TlCeIn2Br6 (R3)
functional: r2SCAN+U
calculated least direct gap: 2.12 eV
calculated band gap with spin-orbit coupling: 2.04 eV

MgBaS$_2$ (Pnma)
functional: HSE06
calculated least direct gap: 3.32 eV
calculated band gap with spin-orbit coupling: 3.31 eV

Ag$_3$K$_3$As$_2$ (R$\bar{3}$m)
functional: HSE06
calculated least direct gap: 1.64 eV
calculated band gap with spin-orbit coupling: 1.57 eV

TaNa$_4$N$_3$ (Ibca)
functional: r2SCAN
calculated least direct gap: 2.14 eV
calculated band gap with spin-orbit coupling: 2.08 eV

Mn(HF2)2 (Fddd)
functional: r2SCAN+U
calculated least direct gap: 5.48 eV

VCdNaO$_4$ (Cmcm)
functional: GW (G0W0 from r2SCAN)
calculated least direct gap: 5.41 eV
quasiparticle weight at valence top: 0.75
quasiparticle weight at conduction bottom: 0.76
calculated band gap with spin-orbit coupling: 5.41 eV
calculated least direct gap with spin-orbit coupling: 5.41 eV

double perovskite YBa$_2$SbO$_6$
functional: GW (G0W0 from r2SCAN)
calculated least direct gap: 6.34 eV
quasiparticle weight at valence top: 0.77
quasiparticle weight at conduction bottom: 0.83
calculated band gap with spin-orbit coupling: 6.34 eV
calculated least direct gap with spin-orbit coupling: 6.34 eV

Cu$_2$BaGeSe$_4$ (I222)
functional: HSE06
calculated least direct gap: 0.98 eV
calculated band gap with spin-orbit coupling: 0.99 eV
calculated least direct gap with spin-orbit coupling: 0.99 eV
expt.: Cu2BaGeSe4 (P31): band gap = 1.91 eV (powder, optical); Cu2BaGeSe4 (P3121): band gap = 1.88 eV (powder)

Ti$_2$Tb$_2$O$_5$S$_2$ (I4/mmm)
functional: HSE06
remark: 4f levels left out
calculated least direct gap: 1.89 eV

NpHTeI (R3m)
functional: HSE06
calculated least direct gap: 0.55 eV

Cu$_2$NaPSe$_4$ (I$\bar{4}$2m)
functional: HSE06
calculated least direct gap: 2.12 eV
calculated band gap with spin-orbit coupling: 1.96 eV

Sn$_2$Te$_5$ (C2/m)
functional: GW (G0W0 from HSE06)
calculated least direct gap: 0.85 eV
quasiparticle weight at valence top: 0.77
quasiparticle weight at conduction bottom: 0.76
calculated band gap with spin-orbit coupling: 0.41 eV
calculated least direct gap with spin-orbit coupling: 0.83 eV